Computed values

We ran r2SCAN on a thin film exposing the (100) face of CrRh₃ (thickness ~8 Å, Pt replacing the outermost Cr atoms) and found that its WF is 5.16 eV. We ran HSE03+SOC on a thin film exposing the (001) face of ZrTaSi (approximately 7 Å thick, indexed in the ordered unit cell, with Hf on the outermost Zr sites) and found that its WF is 3.30 eV. When the (11-20) surface of HfAuIn (P-6m2) (11.7 Å film) is calculated with r2SCAN+rVV10, the WF is 4.50 eV. When HfNbTi₂C₄(010) (Cm) (slab thickness = 7.8 Å) is calculated with PBEsol, the WF is 3.86 eV. When a thin film exposing the (110) face of Ba₃Ag₅ (thickness ~9 Å, Sr replacing the outermost Ba atoms) is calculated with AM05, the WF is 1.93 eV. When Zr₂Ti₃Ge₄(100) (P2₁/c) (slab thickness = 13.0 Å) is calculated with HSE06, the WF is 4.79 eV. We ran r2SCAN on MoNiB₂(110) (P2₁/m) (slab thickness = 11.6 Å) and found that its WF is 4.82 eV. When a sheet of Hf2SiAsTe2 (P-4m2) (1 layer) is calculated with rVV10, the WF is 4.57 eV. We ran PBEsol on the (010) surface of CaMg2Ir (Cmcm) (10.2 Å film) and found that its WF is 2.64 eV. When NbPt₆Ni₂(100) (C2/m) (slab thickness = 22.0 Å) is calculated with HSE12s, the WF is 5.06 eV. When CaMg₃Cu₃(0001) (P6₃/m) (slab thickness = 6.3 Å) is calculated with HSE06, the WF is 3.60 eV. We ran PBEsol on CaCoPdGe₂(100) (I-4m2) (slab thickness = 6.1 Å) and found that its WF is 4.07 eV. When Pt₃Cu₄(001) (C2/m) (slab thickness = 12.2 Å) is calculated with HSE06, the WF is 4.70 eV. We ran r2SCAN on RuGeSi(100) (P4/nmm) (slab thickness = 10.2 Å) and found that its WF is 4.86 eV. When the (110) surface of TaNbW2 (Fm-3m) (11.3 Å film) is calculated with HSE06, the WF is 4.86 eV. When the (100) surface of phi-AgIn2 (I4/mcm) (10.2 Å film) is calculated with PBEsol, the WF is 3.95 eV. We ran r2SCAN on In₂Se(001) (Cmcm) (slab thickness = 15.0 Å) and found that its WF is 4.17 eV. We ran LDA+SOC on a thin film exposing the (0001) face of HfTa₂Nb₂ (ca. 10 Å thick, in the ordered crystal's own setting) and found that its WF is 4.28 eV. We ran LDA on the (101) surface of Sc2S (P4/nmm) (10.1 Å film) and found that its WF is 2.90 eV. We ran r2SCAN+D3(BJ) on a sheet of VSe2 (P63/mmc) (1 layer) and found that its WF is 5.28 eV. In the lab, VSe2 (P-3m1) shows a work function of 5 eV (film, 1 layer, 300 K, synchrotron photoemission). We ran PBEsol+SOC on a (001) film of Rh3Ni4 (about 12 Å thick ({100} on the underlying cubic axes), with Co for the outermost Rh) and found that its WF is 4.69 eV. When a thin film exposing the (0001) face of Au₃Cu (thickness ≈ 12 Å, indexed as {0001} in the underlying hexagonal cell, Pd substituted for the outermost Au) is calculated with PBEsol, the WF is 5.19 eV. We ran HSE06 on the (010) surface of TaW2Mo (Imm2) (6.7 Å film) and found that its WF is 4.89 eV. When a Cl_Te center in a sheet of ZrTe (1 out of 18) is calculated with PBEsol, the WF is 3.61 eV. We ran r2SCAN on the (010) surface of Ti5FeN6 (C2/m) (4.5 Å film) (remark: not the ground state) and found that its WF is 3.36 eV. We ran r2SCAN on IrSiTe(001) (P2₁/c) (slab thickness = 14.5 Å) and found that its WF is 4.63 eV. When Li₂NbF₆(10-10) (P-31m) (slab thickness = 8.6 Å) is calculated with PBEsol (remark: doubtful: a missing or small moment may come from starting with too little spin, or none), the WF is 2.85 eV. When Cr₆Rh₅Pt(001) (Immm) (slab thickness = 11.2 Å) is calculated with r2SCAN (remark: doubtful), the WF is 4.60 eV. We ran rev-vdW-DF2 on WIrO₄(010) (Cmmm) (slab thickness = 13.4 Å) and found that its WF is 5.05 eV. We ran optPBE-vdW on the (101) surface of Sc5CuZn4 (P4/mmm) (9.6 Å film) and found that its WF is 3.73 eV. We ran r2SCAN on ZrIrP(10-10) (P-62m) (slab thickness = 11.0 Å) and found that its WF is 3.20 eV. We ran HSE06 on VFeGa(110) (I4mm) (slab thickness = 14.1 Å) and found that its WF is 4.61 eV.